Computed values

| Compound | Space group | Functional | Mean atomic volume [Å³/atom] | observed |
|---|---|---|---|---|
| yttrium dititanate | P21, no. 4 | r²SCAN | 11.7 | Y2Ti2O7 (Fd-3m): volume 11.70 Å³/atom (293 K, diffraction) |
| ZrRuIrGa | F-43m | r²SCAN | 15.5 | - |
| RuLa2N3 | Immm, no. 71 | r²SCAN | 15.5 | - |
| Ba2MgAg4Ge3 | P-4m2 | r²SCAN | 23.6 | - |
| CoTaHf | Fmmm, no. 69 | r²SCAN | 16.3 | - |
| Ga2Ir2NiMnTi2 | P-4m2, no. 115 | r²SCAN | 13.9 | - |
| Au2SiS3 | Pnnm, no. 58 | r2SCAN+rVV10 | 22.5 | - |
| NaYUS4 | Imma | r2SCAN+rVV10 | 26.9 | - |
| La8Ge3Sb3 | C2, no. 5 | r2SCAN+rVV10 | 30.8 | - |
| OsBr5 | P-1, no. 2 | r2SCAN+rVV10 | 28.4 | - |
| SrBa3Sb3 | P213, no. 198 | r2SCAN+rVV10 | 39.3 | - |
| ordered Mg0.5Cd0.5S | P1, no. 1 | r²SCAN | 23.4 | - |
| Ti8CaSr7O24 | Pm-3m, no. 221 | r²SCAN | 11.9 | - |
| CeHS | P63/mmc, no. 194 | r²SCAN | 17.4 | - |
| ZnMg2Sr3 | P4/mmm, no. 123 | r²SCAN | 34.2 | - |
| C15H18BrNO4S | P21 | r2SCAN+rVV10 | 10.0 | - |